DFT results

crystal; symmetry; method; remark; result; lab value
orthorhombic CrFeRu2; Amm2, No. 38; r2SCAN; -; "3d-projected local density of states at the Fermi level per eV per chromium atom 0.88; 3d-projected local density of states at the Fermi level per eV per iron atom 0.79; 4d-projected local density of states at the Fermi level per eV per ruthenium atom 0.86"; -
Rb2PuI4Br2; C2/m; r2SCAN+rVV10; -; magnetic moment 0.00 Bohr magnetons per atom; -
tetragonal CaMg14ZnO16; P4/mmm, No. 123; r2SCAN+SOC; -; "magnitude of the valence-band spin splitting 0.00 meV; k-linear spin-splitting coefficient of the valence band 0.00 eV Å; spin-orbit-induced spin splitting in the conduction band 0.00 meV; spin-splitting parameter α of the conduction band 0.00 eV Å"; -
VO2(M1); P21/c, No. 14; HSE06; -; computed band-gap energy 1.93 eV; band gap 0.7 eV (300 K)
orthorhombic CaNiPd; Imma, No. 74; r2SCAN; -; "CIE 1976 lightness 79; a* coordinate in CIELAB color space 2; color parameter b* 4; CIELAB chroma C* 4"; -
triclinic TlCuHg2F8; P-1, No. 2; r2SCAN+U; -; "EFG tensor eigenvalue Vzz for Tl 14.3 ×10²¹ V/m²; thallium electric field gradient (EFG) asymmetry parameter 0.92; EFG tensor eigenvalue Vzz for Cu -17.4 ×10²¹ V/m²; copper electric field gradient (EFG) asymmetry parameter 0.10; absolute value of the nuclear quadrupole coupling constant of copper 92.4 MHz; max. NQR freq. (Cu) 46.3 MHz"; -
monoclinic C7H5CuN6S; P21/c, No. 14; r2SCAN+rVV10; -; incompressibility 23 GPa; -
Rb2VO(P2O7); P212121; r2SCAN+U shifted to the HSE06 gap; -; "refractive index n along [100] at λ = 589 nm 1.58; refractive index n along [010] at λ = 589 nm 1.60; refractive index along the c axis at 589 nm 1.66"; -
BaAg2SnSe4; I222; r2SCAN+rVV10; -; "bulk/shear modulus ratio 2.46; longitudinal wave velocity 3.12 km s⁻¹; transverse sound velocity 1.60 km s⁻¹; mean sound velocity vm 1.80 km s⁻¹; Debye temperature TD 176 K; minimum lattice thermal conductivity κ_min 0.38 W/(m K)"; longitudinal speed of sound 2736 m/s, transverse speed of sound 1444 m/s, or 1.444 km/s, Debye temperature 160 K (polycrystal, calorimetric, Cp/T against T^2)
monoclinic KGd(CO3)2; C2/c, No. 15; r2SCAN; -; magnetic moment 0.00 Bohr magnetons per atom; -
tetragonal Hf3TaRh2; P4/mmm, No. 123; r2SCAN; -; "hyperbolic spectral bandwidth Δ(ħω) 0.00 eV; average interband dielectric loss factor ε″ over the 800–2500 nm band 46"; -
hexagonal Zr2NbB6; P6/mmm, No. 191; r2SCAN; -; "real part of the relative permittivity at 633 nm 1.6; imaginary part of the dielectric function at 633 nm 15"; -
trigonal RbLiTiI6; P312, No. 149; r2SCAN+rVV10; -; "average Bader charge of Rb 0.84 e; average Bader charge of Li 0.90 e; average Bader charge of Ti 1.76 e; average Bader charge of I -0.58 e"; -
rhombohedral ErMo6S8; R-3, No. 148; r2SCAN; -; elastic constant C15 5.5 GPa; -
cubic Ni3Ga4; Ia-3d, No. 230; r2SCAN; -; "average Bader charge of Ni -0.40 e; average Bader charge of Ga 0.30 e"; -
orthorhombic BaCeSn2S6; Pmc21, No. 26; r2SCAN; -; "dNN(Sn–S) 2.44 Å; dNN(Ce–S) 2.87 Å; dNN(Ba–S) 3.14 Å"; -
AuSnGeAs; R3m; r2SCAN+rVV10; -; "5d-projected local density of states at the Fermi level per eV per gold atom 0.088; 5s-projected local density of states at the Fermi level per eV per tin atom 0.12; 5p-projected local density of states at the Fermi level per eV per tin atom 0.53; 4s-projected local density of states at the Fermi level per eV per germanium atom 0.084; 4p-projected local density of states at the Fermi level per eV per germanium atom 0.18; 4s-projected local density of states at the Fermi level per eV per arsenic atom 0.094"; -
orthorhombic Sr2Rh3Sn4; Fmmm, No. 69; r2SCAN; -; "imaginary part of the interband dielectric function at 0.5 eV 53; imaginary part of the interband dielectric function at 0.75 eV 39; imaginary part of the interband dielectric function at 1 eV 31; imaginary part of the interband dielectric function at 1.25 eV 25; imaginary part of the interband dielectric function at 1.5 eV 20; imaginary part of the interband dielectric function at 2 eV 21"; -
Ba2PdOsO6; C2/m; r2SCAN; -; density of states at the Fermi energy including spin-orbit interaction 0.06 per eV per atom; -
rhombohedral Cd2ScSbO6; R3, No. 146; r2SCAN; -; electron effective mass 0.32 m₀; -
tetragonal Lu2HfIr3; P4/mmm, No. 123; r2SCAN; -; "CIE 1976 lightness 75; a* coordinate in CIELAB color space 6; color parameter b* 13; CIELAB chroma C* 15"; -
orthorhombic Na3AlAs2; Ibam, No. 72; r2SCAN; -; "bulk/shear modulus ratio 1.67; longitudinal wave velocity 4.02 km s⁻¹; transverse sound velocity 2.32 km s⁻¹; mean sound velocity vm 2.57 km s⁻¹; Debye temperature TD 265 K; minimum lattice thermal conductivity κ_min 0.58 W/(m K)"; -
cubic HfCu4Zn; F-43m, No. 216; r2SCAN; metallic, and in good metals electrons carry most of the heat; "bulk/shear modulus ratio 2.14; longitudinal wave velocity 4.93 km s⁻¹; transverse sound velocity 2.64 km s⁻¹; mean sound velocity vm 2.95 km s⁻¹; Debye temperature TD 370 K; minimum lattice thermal conductivity κ_min 1.0 W/(m K)"; -
cubic ScNi4Bi; F-43m, No. 216; HSE06; -; "max abs(m) in Ni atomic spheres 0.64 Bohr magnetons; max abs(m) in Sc atomic spheres 0.17 Bohr magnetons"; -
monoclinic CeI2Br6; C2/c, No. 15; r2SCAN+rVV10; -; energy separation between the two highest valence bands 0.09 eV; -
rhombohedral La8Sb3PTe4; R-3m, No. 166; r2SCAN+rVV10; -; maximum ρλ over the transport axes 30.4 ×10⁻¹⁶ Ω m²; -
monoclinic TlBa2PaO6; C2/m, No. 12; HSE06; -; computed band-gap energy 3.92 eV; -
glaserite-type K3NaCr2O8; -; r2SCAN; -; "average Bader volume per K atom 19.2 Å³; average Bader volume per Na atom 7.9 Å³; average Bader volume per Cr atom 7.1 Å³; average Bader volume per O atom 17.4 Å³"; -
monoclinic Rb2OsBr4Cl2; C2/m, No. 12; r2SCAN+rVV10; -; "electron effective mass along [010] 9.1 m₀; me* (14° from [10−1]) 11 m₀; me* (23° from [101]) 24 m₀"; -
tetragonal Sr8P5Se; I-4, No. 82; r2SCAN+rVV10; -; "real part of the relative permittivity at 633 nm 6.9; imaginary part of the dielectric function at 633 nm 0.13"; -
orthorhombic Zr5Si2Te2; Cmce, No. 64; r2SCAN; -; "imaginary part of the interband dielectric function at 0.5 eV 82; imaginary part of the interband dielectric function at 0.75 eV 51; imaginary part of the interband dielectric function at 1 eV 36; imaginary part of the interband dielectric function at 1.25 eV 31; imaginary part of the interband dielectric function at 1.5 eV 24; imaginary part of the interband dielectric function at 2 eV 16"; -
tetragonal YCu2O4; I41/a, No. 88; r2SCAN; -; electron effective mass 1.10 m₀; -